- CdKSb (space group P4/nmm, tetragonal): PET-OMAD-S (machine-learned potential) elastic stiffness c44 10.28 GPa, Poisson's ratio from the Hill-averaged bulk and shear moduli 0.264, longitudinal sound speed in the polycrystalline material 2.858 km s⁻¹, vt (polycrystal) 1.619 km s⁻¹, Debye temperature from elastic constants 170.7 K; vs lab value: longitudinal speed of sound = 2.688 km/s (tetragonal, ceramic, 300 K, ultrasonic echometer), transverse speed of sound = 1.565 km/s (tetragonal, ceramic, 300 K, ultrasonic echometer)
- rock-salt AlAs (space group Fm-3m, cubic), (001) in-plane biaxial strain of +3%, no out-of-plane cell relaxation: DFT-PBEsol D(E) averaged from about 0.2 eV below to about 0.2 eV above EF 0.430 states/eV per atom, average vF 7.263 10⁵ m/s, energy relative to the unstrained structure 20.94 meV/atom, average of the two in-plane principal stresses (tension taken as positive) 5.594 GPa
- Ni2Ir3Fe (space group P3m1, trigonal): PET-OMat-S (machine-learned potential) atomic volume 12.9 Å^3/atom
- Zn2HgSeTe2 (space group P3m1): Stillinger-Weber (force field) incompressibility 54 GPa
- NiFeB2 (space group Pmn2_1, orthorhombic), +2% equibiaxial strain in (001): DFT (LDA) lattice parameter along the a axis 3.114 Å, cell length b 5.154 Å, unit cell dimension c 3.842 Å, ρ 7.334 g/cm3, average distance from each atom to its closest neighbor 1.949 Å, shortest B nearest-neighbour distance 1.859 Å
- NiCo2Mo (space group Pmm2, orthorhombic): PET-OMat-S (machine-learned potential) incompressibility 196 GPa
- TaBiPb2O6 (space group Amm2, orthorhombic), shear strain of +3.38% between the [001] and [100] directions: DFT-PBEsol harmonic average of the effective mass of holes over crystal directions 0.609 m0, energy relative to the unstrained structure -0.243 meV/atom, shear component of the stress tensor -0.048 GPa
- TlZn3PAs2 (space group P-6m2, hexagonal), -0.5% equibiaxial strain in (0001): DFT-r2SCAN relative change in the (0001) interplanar spacing 0.285 %
- HfTa3C4 (space group Pm-3m), +2% biaxial strain in the (111) plane: DFT-PBEsol D(E) averaged from about 0.2 eV below to about 0.2 eV above EF 0.293 states/eV per atom
- galena (PbS) (space group Fm-3m, cubic), (001) in-plane biaxial strain of +1.5%, no out-of-plane cell relaxation: WC calculated min. direct gap 0.458 eV; vs lab value: unstrained PbS (rocksalt, Fm-3m): smallest direct gap = 0.41 eV (300 K, direct)
- HCoSe2 (space group Cmcm): PET-OMat-S (machine-learned potential) atomic volume 16.8 Å^3/atom
- Ga2Tl2Se3Te (space group P3m1, trigonal): PBE+D3(BJ) formation energy -0.24 eV atom⁻¹